When KICl2 (P4/mmm) is calculated with HSE06, the calculated band gap is 1.98 eV. We ran r2SCAN+rVV10 on Cs3Na2GeAs3 (P-62m) and found that its calculated band gap is 0.86 eV. We ran HSE06 on LiYCl4 (I41/a) and found that its calculated band gap is 5.95 eV. When InZrCl4F (C2/m) is calculated with HSE06, the calculated band gap is 3.71 eV. When ScAlH6 (R-3) is calculated with r²SCAN, the calculated band gap is 2.16 eV. When Tl4BSe2SCl (Cm) is calculated with DD-r2SCANH with spin-orbit coupling, the calculated band gap is 2.14 eV. We ran HSE06 on Sr3B2N4 (Pm-3m) and found that its calculated band gap is 3.03 eV. We ran HSE06 on KSbP2Se6 (P21) and found that its calculated band gap is 2.39 eV. We ran HSE06 on Li6NBr3 (Fm-3m) and found that its calculated band gap is 3.42 eV. When La2NBr3 (C2/c) is calculated with HSE06, the calculated band gap is 4.31 eV. When Ca2SnO4 (Pbam) is calculated with HSE06, the calculated band gap is 4.50 eV. Measurements on it find a band gap of 5.05 eV. When NaMoO3F (P21/m) is calculated with an optimally tuned hybrid with spin-orbit coupling, the calculated band gap is 5.92 eV. When ScCuBe4 (Cmmm) is calculated with r²SCAN, the calculated band gap is 0.00 eV. We ran DD-r2SCANH with spin-orbit coupling on Tl4OF2 (C2/m) and found that its calculated band gap is 1.88 eV. When LiTi3N4 (Pm-3m) is calculated with r²SCAN, the calculated band gap is 0.00 eV. We ran r2SCAN+rVV10 on Li2BaZnAs2 (P21/c) and found that its calculated band gap is 0.96 eV. When CsAsS2 (C2/m) is calculated with HSE06, the calculated band gap is 2.06 eV. When Ac2O2Te (I4/mmm) is calculated with DD-r2SCANH with spin-orbit coupling, the calculated band gap is 3.25 eV. We ran HSE06 on CaAgAs (P-62m) and found that its calculated band gap is 0.00 eV. When In3CrO6 (R3) is calculated with r2SCAN+U, the calculated band gap is 1.36 eV. We ran r²SCAN on PbPd2Te6 (P-3m1) and found that its calculated band gap is 0.00 eV. When CaZrB2O6 (C2/m) is calculated with r2SCAN+rVV10, the calculated band gap is 4.52 eV. When Cs2GaIBr6 (C2/c) is calculated with HSE06, the calculated band gap is 3.56 eV. We ran r2SCAN+rVV10 on K4Cu11Se13 (I-42m) and found that its calculated band gap is 0.00 eV. We ran r2SCAN+D4 on Hf2NbHS6 (P63/mmc) and found that its calculated band gap is 1.07 eV. When gamma-NH4Br (P4/nmm) is calculated with r2SCAN+D4, the calculated band gap is 4.93 eV. When CsBeCl3 (Pm-3m) is calculated with r2SCAN+rVV10, the calculated band gap is 2.93 eV. When Pd2TeCl2 (C2/c) is calculated with HSE06, the calculated band gap is 1.26 eV. We ran HSE06 on LiScP2O7 (C2) and found that its calculated band gap is 7.11 eV. When GaAl3O6 (Pna21) is calculated with r²SCAN, the calculated band gap is 5.07 eV. In experiments on GaAl3O6 (alloy, R-3c), the band gap is 7.88 eV (film, XPS energy-loss onset). We ran HSE06 on MgGa2Br8 (P-1) and found that its calculated band gap is 4.35 eV. When RbTlO(CO3) (Pm) is calculated with DD-r2SCANH with spin-orbit coupling, the calculated band gap is 2.96 eV.